DFT results

Calculations on PbGe$_{2}$Si$_{7}$ [R3m, No. 160] with DFT (PBEsol) yield a density of states within about 0.2 eV of the Fermi level of 0.113 states/eV per atom.

Calculations on PtCuAl$_{3}$ [P3m1, No. 156] with EAM (force field) (remark: doubtful: it relaxed to a cell whose proportions differ from the given one's by over 8%) yield a shear modulus (Hill average) of 12.61 GPa, a Young's modulus (Hill average) of 36.09 GPa, an elastic constant C11 of 108.5 GPa, an elastic constant C12 of 99.77 GPa, an elastic constant C13 of 59.98 GPa and an elastic constant C33 of 130.8 GPa.

With PW91, we obtain for WP [P-6m2, No. 187] a volume of 14.7 Å³ per atom. Measurements on WP (Pnma) find a volume of 14.39 Å³/atom (diffraction).

With SCAN, we obtain for NiAl [C2/m] (+1% biaxial strain in the (010) plane) a density of states within about 0.2 eV of the Fermi level of 0.498 states/eV per atom.

Calculations on AgIn [P-3m1, No. 164] (under biaxial strain of +1% in the (0001) plane) with DFT (r2SCAN) (remark: doubtful: the k-mesh, or the interpolation on it, may be too coarse) yield a density of states within about 0.2 eV of the Fermi level of 0.353 states/eV per atom and a mean Fermi velocity of 9.830 10⁵ m/s.

Calculations on ordered Si$_{2.5}$Ge$_{0.5}$Sb$_{4}$ [Cc, No. 9] with DFT (LDA) yield a volume of 28.5 Å³ per atom.

With MACE-MPA-0 (machine-learned potential), we obtain for TiIrO4 [Cmmm] (-1% uniaxial strain along [001]) a volume of 11.1 Å³ per atom.

Calculations on ordered Sn$_{0.1}$Si$_{0.9}$ [Imm2, No. 44] with GLLB-SC yield a calculated band gap of 0.47 eV.